{"compound": "NaIO₂F₂", "space_group": "Cmcm", "system": "under biaxial strain of +2.4% in the (010) plane, other dimensions fixed", "method": "PBEsol", "static dielectric constant": 9}
{"compound": "hafnium silicate", "space_group": "Cmmm", "method": "LDA", "static dielectric constant": 21, "experiment": "HfSiO4 (amorphous): static permittivity 15"}
{"compound": "Zn2InAlO5", "space_group": "P63/mmc", "method": "PBEsol", "static dielectric constant": 10}
{"compound": "3R-MoSSe", "method": "PBE+D3(BJ)", "static dielectric constant": 14}
{"compound": "rubidium chloride", "space_group": "Pm-3m", "method": "PBEsol", "static dielectric constant": 8, "experiment": "RbCl (NaCl type, Fm-3m): static permittivity 5"}
{"compound": "La2O3", "space_group": "P6/mmm", "method": "PBEsol", "static dielectric constant": 20, "experiment": "La2O3 (P-3m1): static permittivity 30 (approximate)"}
{"compound": "TaNbO₅", "space_group": "Pmc2₁", "system": "+2.4% equibiaxial strain in (010)", "method": "PBEsol", "static dielectric constant": 16}
{"compound": "wolframite-type zinc tungstate", "system": "+1.5% axial strain in the [100] direction", "method": "PBEsol", "static dielectric constant": 19, "experiment": "unstrained ZnWO4 (P2/c): static permittivity 15 (microwave permittivity)"}